Computed values

Calculations on SrPbZrHfO<sub>6</sub> (space group No. 82) with GGA-PBE yield a calculated minimum direct energy gap of 3.455 eV.
With HSE06@PBE, we obtain for HfZr3Se8 (space group I-42m) a calculated minimum direct energy gap of 1.685 eV.
With r²SCAN+D3(BJ), we obtain for BiSbSe<sub>3</sub> (space group No. 8) a calculated minimum direct energy gap of 0.383 eV.
Calculations on Lu<sub>2</sub>CH<sub>2</sub> (space group No. 119) with rSCAN yield a calculated minimum direct energy gap of 1.595 eV.
With HSE06@PBE, we obtain for NaPSeTe (space group No. 156) (under an applied pressure of 1.5 GPa) a calculated minimum direct energy gap of 0.275 eV.
Calculations on Mg<sub>3</sub>CdO<sub>4</sub> (space group No. 221) (under an applied pressure of 4.5 GPa) with GGA-PBEsol yield a calculated minimum direct energy gap of 3.242 eV.
With r²SCAN, we obtain for CsReN2F2 (space group C2/c) a calculated minimum direct energy gap of 1.263 eV.
With HSEsol, we obtain for LiBiHfTiO<sub>6</sub> (space group No. 216) (under an applied pressure of 3 GPa) a calculated minimum direct energy gap of 2.459 eV.
In the lab, unstrained GaAs (sphalerite, F-43m) shows a band gap of 1.42 eV (298 K). With revPBE, we obtain for gallium(III) arsenide (uniaxial [111] strain of -3%) (remark: doubtful: the gap is so narrow that the bands may be crossed or inverted) a calculated minimum direct energy gap of 0.190 eV.
Calculations on SnSi4C5 (space group P3m1) with HSE06@PBE yield a calculated minimum direct energy gap of 3.217 eV.
Experiment gives LaAlO3 (R-3c) a band gap of 5.6 eV (single crystal, optical measurement). With RPBE, we obtain for cubic lanthanum aluminum oxide (space group No. 221) a calculated minimum direct energy gap of 3.688 eV.
Calculations on SnGeSi<sub>2</sub>O<sub>8</sub> (space group No. 47) with HSE06+D3(BJ) yield a calculated minimum direct energy gap of 4.271 eV.
With TASK, we obtain for Ca2Mg4SbBi3 (space group P3m1) a calculated minimum direct energy gap of 2.512 eV.
With r²SCAN, we obtain for Al2CO (space group P-6m2) a calculated minimum direct energy gap of 2.474 eV.
Experimentally, SiC (F-43m) has a smallest direct gap of 6.0 eV (cubic, 300 K). With HSE, we obtain for 3C-silicon carbide a calculated minimum direct energy gap of 5.720 eV.
In the lab, unstrained LiCl (NaCl structure, Fm-3m) shows a band gap of 9.5 eV (approximate value). With PBE0, we obtain for wurtzite lithium chloride (uniaxial [0001] strain of +1.6%) a calculated minimum direct energy gap of 8.056 eV.